First-principles data

Crystal & Space group & Theory & Volume [Å³/atom] & experiment \\
\hline
Rb$_2$SbBr$_5$ & Pnma, #62 & r2SCAN+rVV10 & 36 & - \\
erbium dititanate pyrochlore & - & r²SCAN & 11 & - \\
NaPrF$_4$ & P1, #1 & r2SCAN+rVV10 & 13 & - \\
Ga$_{24}$ZrSi$_7$C$_8$N$_{24}$ & Cm, #8 & r2SCANh & 11 & - \\
Y$_{16}$FeSe$_{15}$S$_{16}$ & P1, #1 & r²SCAN & 24 & - \\
laffittite (AgHgAsS$_3$) & - & HSE06 & 23 & volume = 21.86 Å³/atom (diffraction) \\
HfVN2 & P63/mmc & r²SCAN & 11 & - \\
MgZnSeS & P3m1, #156 & r2SCANh & 23 & - \\
Na3LiTeO5 & P-1 & r2SCAN+rVV10 & 11 & - \\
TaTeS & P2/m, #10 & vdW-DF3-opt2 & 23 & - \\
orthorhombic magnesium silicon nitride & - & r2SCAN+rVV10 & 11 & - \\
CrNbSe5 & P21/m & r2SCAN+rVV10 & 22 & - \\
IrS$_4$ & C2/m, #12 & r²SCAN & 20 & - \\
Mg$_2$Pt$_5$Si$_3$ & Cmc2$_1$, #36 & r2SCAN+rVV10 & 15 & - \\
LaAu$_4$Zn$_2$ & I4/mmm, #139 & r²SCAN & 19 & - \\
Pa$_5$Sc$_3$ & P4/mmm, #123 & r²SCAN & 25 & - \\
orthorhombic potassium sulfocyanide & - & r²SCAN & 21 & volume = 20.93 Å³/atom (diffraction) \\
α-copper(II) orthovanadate & - & r2SCAN+U+rVV10 & 12 & volume = 11.98 Å³/atom (diffraction) \\
CdI2-type SiS2 & P-3m1 & optB86b-vdW & 18 & SiS2 (I-42d): volume = 21.34 Å³/atom (diffraction) \\
zinkosite (zinc(II) sulfate) & - & r²SCAN & 11 & volume = 11.55 Å³/atom (diffraction) \\
GaCrTeO6 & P42nm & r2SCAN+rVV10 & 10 & - \\
MoS2 & P63/mmc & HSE06+D3 & 17 & volume = 17.86 Å³/atom (diffraction) \\
Sc$_4$AgS$_2$ & Cmcm, #63 & r²SCAN & 20 & - \\
Sc8FeCu2 & C2/m & revTPSS & 19 & - \\